DFT-HSE06 run on AuFrI₂Cl in I4/mmm, No. 139 finished: volume per atom = 41.5 Å³ per atom
DFT-PBEsol run on FeTiP in Pnma, No. 62 finished: volume per atom = 11.9 Å³ per atom
DFT (LDA) run on BiCdRbBr₆ in P312, No. 149 (remark: doubtful: it relaxed to a cell whose proportions differ from the given one's by over 8%) finished: volume per atom = 34.7 Å³ per atom
GFN1-xTB (tight binding) run on ScGaIn₄N₆ in Pmm2, No. 25 finished: volume per atom = 13.3 Å³ per atom
MACE-MPA-0 (machine-learned potential) run on SnGe₅ in Cmc2₁, No. 36 finished: volume per atom = 25.2 Å³ per atom
DFT-PBEsol run on AlZnAsS in Cm, No. 8 finished: volume per atom = 21.1 Å³ per atom
DFT-PBEsol run on In₃Cu in P2₁/m, No. 11 finished: volume per atom = 21.1 Å³ per atom
PET-OMAD-S (machine-learned potential) run on W2Mo4AlGa in Pmmm finished: volume per atom = 15.0 Å³ per atom
DFT-HSE06 run on Zr3Rh2PdAl3 in P-62m finished: volume per atom = 17.2 Å³ per atom
DFT-r2SCAN run on Nb₃TaZr₂N₂ in Imma, No. 74 finished: volume per atom = 15.4 Å³ per atom
PET-OMat-S (machine-learned potential) run on GaFe₁₂Ge₃ in Imm2, No. 44 finished: volume per atom = 12.0 Å³ per atom
DFT-PBEsol run on Al₆OsReU₄ in P3̄m1, No. 164 finished: volume per atom = 17.6 Å³ per atom
DFT-r2SCAN run on Pd₄Sc₂LaMg in R3̄m, No. 166 finished: volume per atom = 19.8 Å³ per atom
MACE-MPA-0 (machine-learned potential) run on Cu₂NiCo₂ in I4mm, No. 107 finished: volume per atom = 11.4 Å³ per atom
DFT-PBEsol run on Co₃ZrTi₂ in P4/mmm, No. 123 finished: volume per atom = 13.5 Å³ per atom
DFT-r2SCAN run on Nb₃Sc₆Li₂NaN₁₂ in Fmm2, No. 42 finished: volume per atom = 11.1 Å³ per atom
MS1 run on InPd₆Sb in P6̄m2, No. 187 finished: volume per atom = 15.8 Å³ per atom
SevenNet-0 (machine-learned potential) run on NbLaO₄ in P2/c, No. 13 finished: volume per atom = 14.2 Å³ per atom [experiment: NbLaO4 (C2/c): volume 13.85 Å³/atom (diffraction)]
r2SCAN+rVV10 run on FeNi5 in P4/mmm finished: volume per atom = 10.6 Å³ per atom
DFT-HSE06 run on Sn3GeO8 in Immm finished: volume per atom = 11.3 Å³ per atom
DFT-r2SCAN run on Bi₄S₃OTe₂ in C222, No. 21 finished: volume per atom = 26.1 Å³ per atom
r2SCAN+D3(BJ)-ATM run on Sc3Rh2Ag in P4/mmm finished: volume per atom = 17.5 Å³ per atom
DFT-PBEsol run on Ca₄As₂ClI in C2/m, No. 12 (remark: doubtful: it relaxed to a cell whose proportions differ from the given one's by over 8%) finished: volume per atom = 27.7 Å³ per atom
DFT-PBEsol run on Ag₃Ca₃AsSb₂ in P6̄2m, No. 189 finished: volume per atom = 22.9 Å³ per atom
DFT-r2SCAN run on Zr6In2N in Fm-3m finished: volume per atom = 20.3 Å³ per atom
DFT-r2SCAN run on TaNb6Co6 in R-3m finished: volume per atom = 14.1 Å³ per atom
mBEEF run on Au6InSb in Pmm2 finished: volume per atom = 18.4 Å³ per atom
DFT (LDA) run on rock-salt BiPu (remark: not the ground state) finished: volume per atom = 30.3 Å³ per atom
DFT-r2SCAN run on MnRaSbF in P4/nmm, No. 129 (remark: not the ground state; doubtful) finished: volume per atom = 26.7 Å³ per atom
DFT-r2SCAN run on MgRaPH in P3m1, No. 156 finished: volume per atom = 22.8 Å³ per atom
DFT-HSE06 run on CuAgIn2Sn2Se8 in Imm2 finished: volume per atom = 25.2 Å³ per atom
DFT-PBEsol run on Ga₂Pd₄ScMg in R3̄m, No. 166 finished: volume per atom = 15.2 Å³ per atom